Computed values

GW (G₀W₀@PBE) predicts that hexagonal AlYO3 [P63/mmc, No. 194] has a computed band gap of 5.57 eV.
GGA-PBE predicts that ScNbO4 [P-4m2] (on the lattice of YNbO4) has a computed band gap of 1.81 eV. In the lab, unstrained ScNbO4 (monoclinic wolframite-type, P2/c) shows a band gap of 4.8 eV (powder, UV-vis diffuse reflectance).